When Cs4CdNi3F12 (cesium cadmium nickel fluoride) in R-3m (+3.6% biaxial (0001) strain at constant perpendicular cell length) is calculated with DFT-r2SCAN (remark: doubtful), the m_e* is 7.06 m_0.

We ran DFT-PBE on ZnAl2O4 spinel in Fd-3m (+3% biaxial strain in the (001) plane) and found that its m_e* is 0.32 m_0.

We ran PBE+D3(BJ) on Ga4Te2SeS in P3m1 (remark: doubtful) and found that its calculated density is 5.039 g/cm3.

When Na2Y2V3O10 in I4/mmm is calculated with DFT-r2SCAN, the net magnetic moment μ is 0.18 μB per atom.

When Ga3NPAs in P3m1 is calculated with MACE-MPA-0 (machine-learned potential), the lowest zone-centre optic mode frequency (negative when imaginary) is 61.99 cm⁻¹.

We ran DFT-PBEsol on IrCo2CuAl2 intermetallic in P-4m2 (remark: not the ground state) and found that its V/N is 14.9 Å³ per atom.

When ZrSn3S8 (zirconium tin sulfide) in P-3m1 is calculated with rVV10, the ΔE_f is -0.80 eV per atom.

When a 2D slab of MnBiGaTe4 (manganese bismuth gallium telluride) is calculated with RPBE (remark: doubtful), the vacuum work function is 4.78 eV.

We ran DFT-PBE on L12 SnPt3 in Pm-3m and found that its ΔE_f is -0.38 eV per atom. In the lab, it shows a formation enthalpy of -200 kJ/mol (give or take 0.022, at 298 K, by direct calorimetry).

When aluminium niobate (AlNbO4) in P-4m2 (lattice fixed to that of ScNbO4) is calculated with DFT-PBEsol, the theoretical minimum vertical band gap is 1.811 eV.

We ran DFT-r2SCAN on Co5AgF12 in Cmmm and found that its largest atomic spin magnetic moment is 2.850 μ_B.

We ran PBE+D3(BJ) on ordered Ba0.5Ca0.5O in R-3m and found that its V/N is 25.6 Å³ per atom.